Computed values

Within HSE06@PBE, GaY2BN4 in Pm, No. 6 is found to have a calculated Eg (direct) of 3.053 eV.

Within optB88-vdW, Au3Cd in Pm-3m, No. 221 (remark: without LO-TO splitting) is found to have a top zone-centre optical mode of 148 cm^-1.

TiW2NbS8 in P3m1 (-1% biaxial strain in the (0001) plane) was studied in PBE+D3(BJ), where its cell parameter a equals 3.189 Å, its cell parameter along the c axis equals 23.95 Å, its mass density equals 6.022 g/cm3, its average nearest-neighbor distance ⟨dNN⟩ equals 2.415 Å, its min. S–1NN distance equals 2.391 Å and its longest center-to-vertex distance in the S coordination polyhedron equals 2.445 Å.

Within PET-OMat-S (machine-learned potential), Mg3Hg5Se2Te6 in R3m, No. 160 is found to have a min. optical phonon freq. at Γ (imag. as negative) of 12.08 cm^-1.

Within PBE, TiCo3 in I4/mmm, No. 139 is found to have a cell volume per atom of 11.8 A^3/atom. In experiments on TiCo3 (Pm-3m), the volume is 11.38 Å³/atom (diffraction).

Within PBEsol, a two-dimensional structure of W3S4Se2 (biaxially strained in plane by -1.2%) (remark: doubtful) is found to have an IP of 5.21 eV.

Al2SbP in R3m, No. 160 was studied in PBEsol, where its cell volume per atom equals 24.6 A^3/atom.

CoPtPdNi in Cmmm was studied in EAM (force field), where its cell volume per atom equals 12.9 A^3/atom.

Within PBEsol, GdBi2O4I in P4/mmm (at 2 GPa) is found to have a largest on-site spin moment of 6.775 μ_B.

CaMgFeH6 in F-43m, No. 216 (under biaxial strain of +0.75% in the (110) plane) was studied in PBEsol, where its calculated Eg (direct) equals 1.514 eV.

HgZn4S5 in R3m, No. 160 was studied in PBE, where its directionally averaged hole effective mass (harmonic mean) equals 0.457 m_0.

Within PBE0@PBE, SiO2 in P6222 (+0.5% biaxial strain in the (0001) plane) is found to have a calculated Eg (direct) of 8.413 eV. As measured, unstrained SiO2 (P42/mnm) has an optical gap of 8.75 eV (single crystal, 290 K, optical absorption threshold).

In3Sb in Pmm2 was studied in PBEsol, where its mass density equals 7.403 g/cm3, its average nearest-neighbor distance ⟨dNN⟩ equals 3.181 Å, its cell parameter a equals 3.181 Å, its b-axis lattice constant equals 5.350 Å, its cell parameter along the c axis equals 6.145 Å and its mean In-site bond distance (CN = 12) equals 3.342 Å.

Within LDA, FePt2Co in P4/mmm, No. 123 is found to have a total magnetic moment per atom of 1.35 Bohr magnetons per atom.

Within PBEsol, Sr3HfZr2O9 in Cmmm, No. 65 is found to have an electron effective mass m* of 0.48 m_0.

GaSc2AlN4 in P2/m was studied in PBE, where its mean Ga-site bond distance (CN = 6) equals 2.157 Å.

Within SevenNet-l3i5 (machine-learned potential), TiV2NbO8 in Pmmm (+1.6% uniaxial strain along [100]) is found to have a strain energy of 2.132 meV atom⁻¹ and an applied uniaxial stress (σ > 0 for tension) of 3.900 GPa.

Ca3MnCr2O8 in P21 was studied in PBE+U, where its total magnetic moment per atom equals 0.64 Bohr magnetons per atom.

Within PBEsol, NaMg14Nb in P-6m2, No. 187 (ε_biax = +3% in the (11-20) plane, all other strains zero) is found to have an average nearest-neighbor distance ⟨dNN⟩ of 3.103 Å, a min. Nb–1NN distance of 3.039 Å and a longest center-to-vertex distance in the Nb coordination polyhedron of 3.244 Å.

A two-dimensional structure of MoSTe was studied in PBEsol, where its average nearest-neighbor distance ⟨dNN⟩ equals 2.516 Å, its separation of the outermost nuclei along the surface normal equals 3.972 Å, its cell parameter a equals 3.249 Å, its b-axis lattice constant equals 5.588 Å and its mean radius of the first coordination shell around the molybdenum site equals 2.414 Å.

Within PBEsol, In5Al2N7 in C2, No. 5 (under biaxial strain of -1.6% in the (001) plane) is found to have an electron effective mass m* of 0.09 m_0.

scandium tantalate in Pc, No. 7 (at p = 3 GPa) was studied in TPSS, where its electron effective mass m* equals 1.26 m_0.

TiWTe8 in P422, No. 89 was studied in PET-OMat-S (machine-learned potential), where its bulk elastic modulus equals 32 GPa.

YScAlN3 in Imm2, No. 44 (ε_biax = +3.6% in the (001) plane, all other strains zero) was studied in PBEsol, where its calculated E_gap equals 0.55 eV.

Within r2SCAN, a sheet of SnSSe (on the lattice of WSSe) (remark: doubtful) is found to have a vacuum work function of 5.49 eV.

Within SevenNet-0+D3(BJ) (machine-learned potential), Ag2BaMgP2O8 in P-3m1 is found to have a Hill shear modulus of 33.59 GPa, an E_VRH of 90.24 GPa, a stiffness matrix element C11 of 163.1 GPa, a stiffness matrix element C12 of 81.54 GPa, a stiffness matrix element C13 of 63.43 GPa and a stiffness matrix element C33 of 130.7 GPa.

Within SevenNet-0+D3(BJ) (machine-learned potential), LuAP in R3c, No. 161 is found to have a heat of formation of -3.46 eV atom⁻¹.

La2HfN2Te2 in P-6m2 was studied in r2SCAN+rVV10, where its density of states within about 0.2 eV of the Fermi energy equals 0.356 states/eV per atom.

Within PBE, Mo3NbS8 in P-6m2, No. 187 (remark: doubtful: it includes the strain energy of another functional's geometry) is found to have a heat of formation of -0.90 eV atom⁻¹.

Within LDA, CdZn5As4 in P-42m (remark: doubtful) is found to have a density of states within about 0.2 eV of the Fermi energy of 0.182 states/eV per atom.

Within PBE, AlBN2 in Cm (+1% biaxial strain in the (001) plane) is found to have a longest center-to-vertex distance in the Al coordination polyhedron of 2.171 Å and an εzz (z normal to the (001) plane) of -0.293 %.

Within PBE+D3(BJ), WReS2Se2 in P-6m2 (at 4 GPa) is found to have a volumetric change of -6.311 %.